DFT results

compound & symmetry & system & measured & functional & remark & result \\
\hline
otavite (CdCO$_3$) & - & - & - & HSE06 & - & net magnetic moment 0.00 μB/atom \\
Cu$_4$HfTe$_4$ & P$\bar{4}$3m & - & - & r2SCAN+rVV10 & - & formation energy -0.31 eV/atom \\
SrAlGeH & P3m1 & - & - & r²SCAN & - & formation energy -0.61 eV/atom \\
2H-CdI$_2$ & - & - & - & r2SCAN+rVV10 & - & mean electron effective mass 0.53 m_e \\
YP12I3 & P-1 & - & - & r2SCAN+rVV10 & - & mean electron effective mass 0.27 m_e \\
Zr3Pt3Sb4 & I-43d & - & - & r²SCAN & - & calculated band gap 0.93 eV \\
Na$_2$Sb$_2$B$_2$O$_7$ & P$\bar{3}$m1 & - & - & r2SCAN+rVV10 & - & volume 12.0 Å³/atom \\
MgPd$_2$Sn & Fm$\bar{3}$m & - & - & r²SCAN & - & bulk modulus 127 GPa; shear modulus 40 GPa; Young's modulus 109 GPa \\
Ag2SrSnS4 & I222 & - & - & r²SCAN & - & mean electron effective mass 0.32 m_e \\
LiHo2Ni2B6 & Cmmm & - & - & r²SCAN & 4f moments left out & net magnetic moment 0.00 μB/atom \\
BaBiSb & P21/m & - & - & r2SCAN+rVV10 & - & net magnetic moment 0.00 μB/atom \\
LiSn$_2$ & Pbam & no spin & - & r²SCAN & - & density 5.91 g/cm³; cohesive energy 2.86 eV/atom; states at Fermi level 0.373 per eV per atom \\
B1 LaP & - & temperature: 300 & - & scattering in proportion to the density of states in r2SCAN with spin-orbit coupling & - & Seebeck coefficient without doping at 300 K, with scattering in proportion to the density of states -138 μV/K \\
PNCl2 & Cmc21 & - & - & r2SCAN+rVV10 & - & net magnetic moment 0.00 μB/atom \\
LiZrPt$_2$ & Fm$\bar{3}$m & - & - & r²SCAN & - & width of the hyperbolic range of photon energy 0.00 eV; chroma C* 15; lightness L* 74; redness a* 10; yellowness b* 10; least plasma energy over polarisations 7.20 eV \\
La$_6$YTh & Fm$\bar{3}$m & - & - & PBEsol with the coupling to phonons & - & Sommerfeld coefficient γ 100.73 mJ/(mol K²) \\
LiSr$_2$PdH$_5$ & Pmmm & - & - & r²SCAN & - & phonon-limited resistivity at 300 K along the best direction 37.83 μΩ cm; ratio of the highest to the lowest resistivity by direction 3.71; phonon-limited resistivity at 77 K by Ziman's formula in r2SCAN 4.23 μΩ cm; rise of the phonon-limited resistivity with temperature at 300 K in r2SCAN 0.539 % per K; Drude lifetime of the electrons at 300 K in r2SCAN 9.6 fs; plasma energy in r2SCAN 3.08 eV \\
SnZnK$_7$Rb & P3m1 & - & - & isotropic Eliashberg theory in PBEsol & - & superconducting temperature by isotropic Eliashberg theory 0.0 K \\
ZrNi$_2$Zn & P6$_3$/mmc & - & - & r²SCAN & - & phonon-limited resistivity at 300 K 20.4 μΩ cm \\
Sr$_5$Ta$_4$O$_{15}$ & P$\bar{3}$c1 & - & Sr5Ta4O15 (P-3m1): static permittivity 43.5 (ceramic, at microwave frequencies) & r²SCAN & - & static dielectric constant 34.0 \\
ZnFe$_4$B$_4$ & Immm & - & - & r²SCAN & - & formation energy -0.20 eV/atom \\
La2SiICl & C2/m & - & - & r2SCAN+rVV10 & - & formation energy -1.62 eV/atom \\
Y2MgSe4 & P2/m & - & - & perturbation theory for the dielectric response (r2SCAN) & - & electronic permittivity behind the polarons 6.42 \\
Rb2Lu2HfO6 & Cm & - & - & r2SCAN+rVV10 & without LO-TO splitting & highest zone-center phonon frequency 598 cm-1 \\
Zn$_4$KAsP$_2$ & R-3m & - & - & r²SCAN & - & formation energy -0.41 eV/atom \\
InSe & Pnnm & - & InSe (R3m): band gap 1.26 eV (300 K, Photoluminescence) & DD-r2SCANH with spin-orbit coupling & - & calculated band gap 1.29 eV \\
Cu2CoRhO4 & P2/m & - & - & r²SCAN & - & volume 10.7 Å³/atom \\
RbOH & Cmc2$_1$ & - & RbOH (P21/m): density 3.203 g/cm³ (284 K) & r2SCAN+rVV10 & - & density 3.73 g/cm³; energy above competing phases -195 meV/atom; cohesive energy 3.46 eV/atom \\
HgTeO$_3$ & Aem2 & - & - & r2SCAN+rVV10 & - & lowest optical vibration at Γ 34 cm⁻¹; highest vibration at Γ, with the longitudinal shift 726 cm⁻¹; least principal static permittivity 15.64 \\
chalcopyrite AgAlSe$_2$ & - & - & band gap 2.55 eV (chalcopyrite), density 5.07 g/cm³ (chalcopyrite, X-ray) & HSE06 & - & calculated least direct gap 2.30 eV; density 4.90 g/cm³; energy above competing phases -75 meV/atom \\
KSnCl$_3$ & R3c & - & - & r2SCAN+rVV10 & - & volume 30.6 Å³/atom \\
AlSbO$_3$ & R$\bar{3}$ & - & - & r2SCAN+rVV10 & - & volume 13.9 Å³/atom \\